First-principles data

HfMoN2 (hafnium molybdenum nitride) (P-6m2), (11-20) slab, 8.8 Å thin film by revPBE -> calculated bandgap 0.00 eV
Nb2SeTe3, isolated sheet by DFT-PBE -> calculated bandgap 0.00 eV
Ti2N2ClBr (Pmm2) by hybrid DFT (HSE06) -> calculated bandgap 1.59 eV
PbCdSSe (P3m1) by HSE06@PBE -> calculated bandgap 1.03 eV
GaAs (gallium arsenide) (P6_3/mmc), (11-20) slab, 7.5 Å thin film by rSCAN -> calculated bandgap 0.00 eV; vs measured: bulk GaAs (phase not stated): band gap 1.42 eV (298 K, direct, intrinsic)
TiIrO4 (Cmmm) by r2SCAN+D3(BJ)-ATM -> calculated bandgap 0.00 eV
stishovite (SiO2), (1 0 0) slab, 10.5 Å thin film by HSEsol -> calculated bandgap 6.61 eV; vs measured: bulk SiO2 (P42/mnm): optical gap 8.75 eV (single crystal, 290 K, optical absorption threshold)
Y2ScInN4 (yttrium scandium indium nitride) (R-3m) by DFT-PBEsol -> calculated bandgap 0.75 eV
TiGeSi (F222) by DFT-PBEsol -> calculated bandgap 0.00 eV
intermetallic AgCu4Al5 (0 1 0) (Cm), 6.1 Å thin film by PBEsol+D3(BJ) -> calculated bandgap 0.00 eV
hafnon (HfSiO4) by DFT-PBE -> calculated bandgap 5.61 eV; vs measured: HfSiO4 (amorphous): band gap 6.0 eV
Ga5P4As (0 1 0) (Cm), 5.8 Å thin film by GLLB-SC -> calculated bandgap 0.98 eV; vs measured: bulk Ga5P4As (alloy, F-43m): band gap 2.2 eV (300 K)
SnO (Pmn21), sheet, 2 layers by PBE0@PBE -> calculated bandgap 3.49 eV; vs measured: SnO (P4/nmm): optical gap 4.2 eV (nanostructure, 1 layer, electron energy-loss onset)
TiSSe (P6_3mc), isolated sheet, 2 layers thick by PBE+D3(BJ) -> calculated bandgap 0.31 eV
K2Na2OI2 (I4/mmm) by PBE0 -> calculated bandgap 3.43 eV
ZnSiN2 (11-20) (R3m), 9.3 Å thin film by HSE06@PBE -> calculated bandgap 2.48 eV
GeSi3 (P3m1) by PBE0@PBE -> calculated bandgap 1.58 eV
AgCuS (Cmcm), (010) surface, 10.3 Å film by DFT-PBE -> calculated bandgap 0.47 eV; vs measured: bulk AgCuS (room-temperature orthorhombic (beta), Cmc21): band gap 0.9 eV (optical diffuse reflectance)
AlPO4 (P2_1) by hybrid DFT (HSE06) -> calculated bandgap 7.12 eV; vs measured: AlPO4 (phase not stated): optical gap 8.1 eV
Cd2GeSiO6 (R3) by DFT-PBEsol -> calculated bandgap 2.00 eV
BaSrZn2O2S2 (0 1 0) (Amm2), 9.6 Å thin film by DFT-PBEsol -> calculated bandgap 1.97 eV
layered hexagonal AlN by MS2 -> calculated bandgap 3.77 eV; vs measured: AlN (adamantine, P63mc): band gap 6.2 eV (300 K)
Sb2Te3 (Pnma), sheet, 2 layers by r2SCAN+D3(BJ) -> calculated bandgap 0.66 eV; vs measured: bulk Sb2Te3 (R-3m): band gap 0.3 eV (300 K)
HfO2 (P42/nmc), (100) surface, 5.4 Å film by HSE06@PBE -> calculated bandgap 4.29 eV; vs measured: bulk HfO2 (phase not stated): band gap 5.8 eV (approximate)